Simulation summary

MoGeSi in I4mm, neutral Si vacancy, 27-atom cell, from the pure elements; PBE; ΔE_f: 2.23 eV
CuAlTe2 (copper aluminum ditelluride) in R-3m, #166; SevenNet-l3i5 (machine-learned potential); C44: 14.83 GPa; VRH Poisson's ratio: 0.332; polycrystalline longitudinal sound velocity: 3.724 km s⁻¹; polycrystalline transverse sound velocity: 1.869 km s⁻¹; Debye temperature from elastic constants: 221.3 K; vs expt.: CuAlTe2 (chalcopyrite, I-42d): Debye temperature = 303 K
Al2O3 (alumina) in P3121, #152, (0001) surface, d_slab = 5.5 Å; r2SCAN; calculated band-gap energy: 4.14 eV; vs expt.: bulk Al2O3 (phase not stated): band gap = 9.0 eV
SrPt2 in Fd-3m, #227, neutral V_Sr center, 24-atom host supercell, Pt-rich regime; TPSS (remark: doubtful: it includes the strain energy of another functional's geometry); ΔE_f: -0.08 eV
BaSrTiSnO6 in Pmmm; MACE-MPA-0 (machine-learned potential); volume per atom: 13.4 Å³ per atom
anti-NiAs-type niobium nitride, (10-10) surface, d_slab = 12.9 Å; r²SCAN+rVV10; calculated band-gap energy: 0.00 eV; vs expt.: bulk NbN (phase not stated): band gap = 0 eV (a metal, no gap)
Na2TaNbO6 in R3, #146, Hf_Ta center, substitution level 1/4; PBEsol; net magnetic moment of the simulation cell (spin only): 0.999 μ_B; highest spin magnetic moment among all atomic sites: 0.095 μ_B
AgO, (101) film, about 8 Å thick, with C for the outermost O; PBEsol; average distance from each atom to its closest neighbor: 2.022 Å; thickness d from the bottommost to the topmost atom: 6.452 Å; substituent–host NN distance in the slab: 1.943 Å
Si2GeC in P1; PBEsol; N(E) within ~0.4 eV of E_F: 0.096 states/eV per atom
GaSe (gallium selenide) in C2/m, #12, 2D sheet, thickness 1 layer; rev-vdW-DF2; hole effective mass (harmonic mean over directions): 0.933 m0
MnFe2Co2 in Immm, #71; r²SCAN+rVV10; N(E) within ~0.2 eV of E_F: 0.653 states/eV per atom; spin polarization near E_F: -49.21 %; highest spin magnetic moment among all atomic sites: 3.157 μ_B
SnSiGe2 in R3m, #160, Ga_Sn center, substitution level 1/7; PBEsol; N(E) within ~0.4 eV of E_F: 0.121 states/eV per atom
BaCuRuAs2 in I-4m2, #119; PBE; volume per atom: 21.7 Å³ per atom
Ga2PAs in P3m1, (11-20) surface, 3.9 Å film; PET-MAD-S 1.6 (machine-learned potential); surface formation energy: 0.57 J m-2
B35 iron germanide, (10-10) surface, d_slab = 14.3 Å; PET-OMat-S (machine-learned potential); surface formation energy: 1.46 J m-2
HfVH4 in R-3m, #166; LDA; N(E) within ~0.4 eV of E_F: 0.512 states/eV per atom; highest spin magnetic moment among all atomic sites: 0.000 μ_B
β-Sn3N4 in P63/m, (0001) surface, 5.2 Å film; r2SCAN; average distance from each atom to its closest neighbor: 2.005 Å; extent of the slab's atomic coordinates along the surface normal: 4.611 Å; minimum interatomic distance: 1.941 Å
ZnSiN2 (zinc silicon nitride) in P3m1, #156, neutral V_Zn center, 36-site supercell, all Δμ = 0 relative to the elemental phases; PET-OMat-S+D3(BJ) (machine-learned potential); ΔE_f: 3.55 eV
Na3SbO4 (sodium orthoantimonate) in P2/c, #13; PBEsol; heat of formation: -1.73 eV per atom; vs expt.: Na3SbO4 (phase not stated): formation enthalpy = -352 kcal/mol (298 K)
CdZnSe2 in P3m1, (11-20) surface, 4.1 Å film; PBEsol; valence band maximum below the vacuum level: 5.99 eV
δ-Ni2Al3, (0001) surface, d_slab = 14.8 Å; LDA (remark: doubtful: the k-mesh, or the interpolation on it, may be too coarse); N(E) within ~0.2 eV of E_F: 0.261 states/eV per atom
BaCa3Ti4O12 in Im-3m, #229; PBE0 (remark: doubtful: it includes the strain energy of another functional's geometry); mixing enthalpy with respect to Pm-3m BaTiO3 and Pm-3m CaTiO3: 9.060 meV/atom
Sn2AsBr in Pmn21, #31, 2D sheet, thickness of 2 layers; rev-vdW-DF2; electron affinity: 4.86 eV
VWN2 in Imm2, #44, Nb_V center, substitution level 1/8; SevenNet-0 (machine-learned potential); ΔE_sub: 0.64 eV
Ga4As3P in P-43m, #215, S_P center, substitution level 1/4; BLYP; calculated max. energy gap near E_F: 0.594 eV; calculated energy gap between occupied and unoccupied states: 0.000 eV; vs expt.: Ga4As3P (alloy, F-43m): band gap = 1.72 eV (film, photoluminescence)
ThOs2Si2 in I4/mmm, Au substituting for Os, 1 in 10; r2SCAN; N(E) within ~0.4 eV of E_F: 0.388 states/eV per atom
Na4SnO3 in P1, #1, neutral V_Na center (site 4 of 4), 32-atom simulation cell; MS2 (remark: doubtful); net magnetic moment of the simulation cell (spin only): 0.964 μ_B
MgCdTe2 in R3m, #160; HSE06@PBE; calculated band-gap energy: 1.92 eV
AgSe in C2/c, (010) surface, 8.2 Å film; PBEsol; electronic density of states at the Fermi level N(E_F): 0.661 states/eV per atom
PdTa2S3Se3 in Cm, #8, 2D sheet, thickness of 2 layers; PBE+D3(BJ) (remark: doubtful); work function: 5.22 eV
orthorhombic KCNS, (010) surface, d_slab = 9.9 Å; r²SCAN+rVV10; electron affinity: 1.53 eV
zircon-type YAsO4 in I41/amd, (110) surface, 7.5 Å film; HSE06@PBE; calculated band-gap energy: 5.49 eV